Computed values

[r²SCAN] PtSn4 (Ccce) (remark: doubtful): near-Fermi-level density of states (DOS, window half-width ≈ 0.4 eV) = 0.353 states/eV per atom
[HSE] RuMoNb2 (No. 225), V_Ru^{0} center, 32-atom cell: near-Fermi-level density of states (DOS, window half-width ≈ 0.4 eV) = 0.280 states/eV per atom
[optPBE-vdW] La3NPBi (P21/m): near-Fermi-level density of states (DOS, window half-width ≈ 0.4 eV) = 0.152 states/eV per atom
[GGA-PBEsol] Al3FeZr2 (No. 166), Sc_Zr center, 1 in 8: near-Fermi-level density of states (DOS, window half-width ≈ 0.4 eV) = 0.941 states/eV per atom, spin polarisation in the vicinity of the Fermi level = -9.64 %, net magnetic moment of the simulation cell (spin only) = 5.904 Bohr magnetons, max. atomic spin moment m_s = 1.766 Bohr magnetons
[HSE03] PtY6Te3S2 (No. 12), Br_Te center (site 1 of 2), 1 in 12: near-Fermi-level density of states (DOS, window half-width ≈ 0.4 eV) = 0.372 states/eV per atom
[optB88-vdW] Cu4AuHf (No. 216): near-Fermi-level density of states (DOS, window half-width ≈ 0.4 eV) = 0.427 states/eV per atom
[r2SCAN+SOC] La3In5 (Cmcm): near-Fermi-level density of states (DOS, window half-width ≈ 0.4 eV) = 0.698 states/eV per atom
[BLYP] Al3PtW2 (No. 166): near-Fermi-level density of states (DOS, window half-width ≈ 0.4 eV) = 0.405 states/eV per atom
[GAM] PdPt5 (No. 123), V_Pt^{0} center (site 3 of 3), 24-atom cell: near-Fermi-level density of states (DOS, window half-width ≈ 0.4 eV) = 1.568 states/eV per atom
[GGA-PBEsol] Al2Ti6N (No. 164), Ti_Al^{0} center, 27-atom cell: near-Fermi-level density of states (DOS, window half-width ≈ 0.4 eV) = 0.995 states/eV per atom
[r²SCAN] ZnPd2Sr (No. 12), Zn_Pd^{0} center, 36-atom cell: near-Fermi-level density of states (DOS, window half-width ≈ 0.4 eV) = 0.337 states/eV per atom
[GGA-PBEsol] Nb3Mo4 (R3m), neutral Nb vacancy (site 3 of 3), 28-atom cell: near-Fermi-level density of states (DOS, window half-width ≈ 0.4 eV) = 0.715 states/eV per atom
[r²SCAN] Al2Au4Sr3 (No. 12), Au_i^{0} center, 27-atom cell: near-Fermi-level density of states (DOS, window half-width ≈ 0.4 eV) = 0.476 states/eV per atom
[AM05] Zn4Ag4Au5 (No. 2), Ag_Au^{0} center (next to 3 Ag, 4 Au and 5 Zn), 26-atom cell (remark: doubtful): near-Fermi-level density of states (DOS, window half-width ≈ 0.4 eV) = 0.308 states/eV per atom
[r²SCAN] CuV5 (No. 12), Ag_Cu center, 1 in 4: near-Fermi-level density of states (DOS, window half-width ≈ 0.4 eV) = 1.089 states/eV per atom
[GGA-PBEsol] AlW5Ta6 (No. 12), Re_W center (site 3 of 3), 1 in 10: near-Fermi-level density of states (DOS, window half-width ≈ 0.4 eV) = 0.602 states/eV per atom
[GGA-PBEsol] Bi2O2Te (No. 139), Si_Te center, 1 in 5: near-Fermi-level density of states (DOS, window half-width ≈ 0.4 eV) = 0.075 states/eV per atom
[HSE] Cu2VS4, P substituting for S in a sheet, 1 in 16: near-Fermi-level density of states (DOS, window half-width ≈ 0.4 eV) = 0.241 states/eV per atom
[r²SCAN] AlFe2Ba3O9 (No. 164), Ca_Ba center (site 2 of 2), 1 in 9: near-Fermi-level density of states (DOS, window half-width ≈ 0.4 eV) = 0.227 states/eV per atom, spin polarisation in the vicinity of the Fermi level = 9.99 %, net magnetic moment of the simulation cell (spin only) = 21.09 Bohr magnetons, max. atomic spin moment m_s = 3.722 Bohr magnetons
[BLYP] orthorhombic RuB2, Ge_Ru center, 1 in 8: near-Fermi-level density of states (DOS, window half-width ≈ 0.4 eV) = 0.293 states/eV per atom
[HSE] RePtFe2 (C2/m) (remark: not the ground state): near-Fermi-level density of states (DOS, window half-width ≈ 0.4 eV) = 0.551 states/eV per atom, spin polarisation in the vicinity of the Fermi level = 3.06 %, max. atomic spin moment m_s = 3.133 Bohr magnetons
[HSE] Pt5RhY2 (No. 55), V_Pt^{0} center (site 1 of 3), 32-atom cell: near-Fermi-level density of states (DOS, window half-width ≈ 0.4 eV) = 0.589 states/eV per atom
[r²SCAN] Al8Fe4Lu (No. 139): near-Fermi-level density of states (DOS, window half-width ≈ 0.4 eV) = 0.456 states/eV per atom, spin polarisation in the vicinity of the Fermi level = -38.99 %, max. atomic spin moment m_s = 1.867 Bohr magnetons; vs measured: ordered moment = 1.3 μB (for Fe)
[LDA (VWN)] Cu6TaTi2 (No. 191), Li_Cu center, 16.7% Li: near-Fermi-level density of states (DOS, window half-width ≈ 0.4 eV) = 0.615 states/eV per atom
[GGA-PBEsol] CaCu11Si (P-1): near-Fermi-level density of states (DOS, window half-width ≈ 0.4 eV) = 0.325 states/eV per atom
[r2SCAN+D3(BJ)] Sr2CaPd4Sb3 (C222), Au substituting for Pd (site 2 of 3), 1 in 12: near-Fermi-level density of states (DOS, window half-width ≈ 0.4 eV) = 0.406 states/eV per atom
[HSE] PtPd3Ga4 (R3), neutral Pd-on-Pt antisite, 32-atom cell: near-Fermi-level density of states (DOS, window half-width ≈ 0.4 eV) = 0.218 states/eV per atom
[r²SCAN] Cu4Ti3 (No. 139), Mg_Ti center (10-fold site), 1 in 15: near-Fermi-level density of states (DOS, window half-width ≈ 0.4 eV) = 0.498 states/eV per atom, spin polarisation in the vicinity of the Fermi level = 2.60 %, net magnetic moment of the simulation cell (spin only) = 0.994 Bohr magnetons, max. atomic spin moment m_s = 0.216 Bohr magnetons
[r²SCAN] Ni7PdGe2Si6 (No. 6), Ge_Ni^{0} center (next to 2 Ni, 2 Pd and 6 Si), 32-atom cell: near-Fermi-level density of states (DOS, window half-width ≈ 0.4 eV) = 0.340 states/eV per atom
[r2SCAN+SOC] Sn2InAu7Sb2 (No. 69), Ag_Au center (6-fold site), 1 in 14: near-Fermi-level density of states (DOS, window half-width ≈ 0.4 eV) = 0.423 states/eV per atom
[r²SCAN] Al2InN2As (No. 8): near-Fermi-level density of states (DOS, window half-width ≈ 0.4 eV) = 0.048 states/eV per atom
[vdW-DF-cx] Ir2TaTi5 (No. 115), V_Ti^{0} center (site 2 of 2), 32-atom cell: near-Fermi-level density of states (DOS, window half-width ≈ 0.4 eV) = 1.155 states/eV per atom